Calculated properties

## tetradymite (Bi2Te2S) (R-3m)
HSE06 results
calculated band gap: 0.73 eV
lab value: band gap = 0.22 eV (polycrystal, from the Seebeck coefficient against temperature)

## Ge2Sn3 (P4/mbm, No. 127), (100) slab, film 4.0 angstroms in thickness
WC results
calculated band gap: 0.00 eV

## HZO (Pmmn, No. 59), (010) slab, film 5.4 angstroms in thickness
GGA-PBE results
calculated band gap: 2.61 eV

## zircon (ZrSiO4)
GGA-PBE results
calculated band gap: 4.59 eV
lab value: band gap = 6.5 eV (body-centred tetragonal, approximate)

## ReSSe (P-1, No. 2)
HSE06@PBE results
calculated band gap: 1.67 eV
lab value: ReSSe (alloy, P-1): optical gap = 1.39 eV (exciton peak in optical absorption)

## Al2InSbSr (P3m1, No. 156), (11-20) slab, film 9.0 angstroms in thickness
GGA-PBE results
calculated band gap: 0.00 eV

## chalcopyrite AgGaS2 (I-42d), (110) surface, 4.1 Å film
SCAN results
calculated band gap: 2.86 eV
lab value: bulk AgGaS2 (I-42d): band gap = 2.65 eV

## InScN2 (P3m1), (11-20) surface, 7.1 Å film
HSE06 results
calculated band gap: 2.35 eV

## anti-NiAs-type niobium mononitride, (10-10) slab, film 7.7 angstroms in thickness
optB88-vdW results
calculated band gap: 0.00 eV
lab value: bulk NbN (Fm-3m): band gap = 0 eV (a metal, no gap)

## Ge3N8SiSn2 (Pm, No. 6)
HSE06 results
calculated band gap: 2.57 eV

## Ce2ZrO6 (P-3m1), (10-10) surface, 13.2 Å film
GGA-PBE results
calculated band gap: 1.75 eV

## Cd3MgO6Zn2 (C2, No. 5)
r²SCAN results
calculated band gap: 0.70 eV

## Se8Sn3Zr (P-3m1, No. 164)
LAK results
calculated band gap: 0.68 eV

## corundum-type indium sesquioxide (R-3c, No. 167)
HSE06@PBE results
calculated band gap: 2.64 eV
lab value: band gap = 3.0 eV (corundum type, approximate)

## CdMgSe2 (P3m1, No. 156)
HSE06@PBE results
calculated band gap: 2.14 eV

## Sr4Ca4SnGe3 (Pm)
HSE06 results
calculated band gap: 0.77 eV

## CaO4Ti2 (Cmcm, No. 63)
GGA-PBEsol results
calculated band gap: 0.00 eV

## CoPd (P-6m2, No. 187)
PBE+rVV10L results
calculated band gap: 0.00 eV
lab value: Pd0.5Co0.5 (alloy): band gap = 0 eV (metallic, no gap)

## epsilon-indium monoselenide, 2D sheet, 3-layer slab
HSE06@PBE results
calculated band gap: 1.30 eV
lab value: InSe (P-6m2): optical gap = 1.9 eV (film, 2 layers, 300 K, photoluminescence)

## GeSc2Se2Te2 (Imm2, No. 44)
GGA-PBEsol results
calculated band gap: 0.23 eV

## tetragonal strontium hafnate (I4/mcm, No. 140)
WC results
calculated band gap: 3.98 eV
lab value: SrHfO3 (cubic perovskite, Pm-3m): band gap = 6.1 eV

## ClNOs2P2 (Pc, No. 7), (010) slab, film 16.8 angstroms in thickness
HSE06 results
remark: doubtful: so small a gap may close between the k-points
calculated band gap: 0.08 eV

## TaNbC2, (10-10) film, about 8 Å thick, with Ge for the outermost C
r²SCAN results
calculated band gap: 0.00 eV

## N-melilite La2N4O3Si3, (100) slab, film 11.7 angstroms in thickness
GGA-PBEsol results
calculated band gap: 1.89 eV